Calculated properties

zinc-blende CdSe [F-43m] | PET-OMAD-S (machine-learned potential) | GH: 14.72 GPa | VRH Young's modulus: 40.31 GPa | elastic stiffness constant C11: 62.38 GPa | elastic stiffness constant C12: 45.65 GPa | elastic stiffness constant C44: 21.49 GPa | Poisson's ratio (Voigt–Reuss–Hill average): 0.369 [observed: CdSe (F-43m): Young's modulus = 53 GPa (film, on GaSb (211)B substrate, nanoindentation); CdSe (P63mc): shear modulus = 15.3 GPa, Poisson's ratio = 0.37]
Ag2CuSn [I-4m2] | GGA-PBEsol (remark: without LO-TO splitting) | top zone-centre optical mode: 167 cm^-1
L12 Rh3Ti | PBE+SOC | near-Fermi-level density of states (DOS, window half-width ≈ 0.2 eV): 0.921 states/eV per atom | mean Fermi velocity ⟨vF⟩: 3.961 10⁵ m/s
AuGeLa [P63mc], +1.6% uniaxial strain along [0001] | GGA-PBE (remark: doubtful) | near-Fermi-level density of states (DOS, window half-width ≈ 0.2 eV): 0.297 states/eV per atom
wurtzite TeZn [P63mc] | AM05 | average volume per atom: 28.3 A^3/atom [observed: volume = 27.59 Å³/atom (diffraction)]
Al2Ga2Sr [P-3m1] | WC | near-Fermi-level density of states (DOS, window half-width ≈ 0.2 eV): 0.491 states/eV per atom
ordered Ta0.5Nb0.5N [P-6m2], on the lattice of TaNbC2 | r2SCAN meta-GGA | calculated E_gap: 0.00 eV
AlB2N2P [P3m1], +1.5% biaxial strain in the (0001) plane, other dimensions held | r2SCAN meta-GGA | calculated E_gap: 0.54 eV
AsBaLi [P63/mmc] | DFT-LDA | bulk modulus: 42 GPa
Re2TaTi [P4mm] | GGA-PBEsol | softest optical mode frequency at q = 0 (negative if unstable): 114.4 cm^-1 | phonon contribution to the basal-plane electrical resistivity at 300 K: 8.215 μΩ cm | phonon-induced electrical resistivity in the c direction at 300 K: 10.16 μΩ cm | e-ph coupling constant: 0.269 | average distance an electron travels between collisions at 300 K: 12.74 nm
BaPt2 [Fd-3m] | GGA-PBEsol | average volume per atom: 20.5 A^3/atom
ScAuGe [P63mc] | revPBE | E_f: -0.72 eV/atom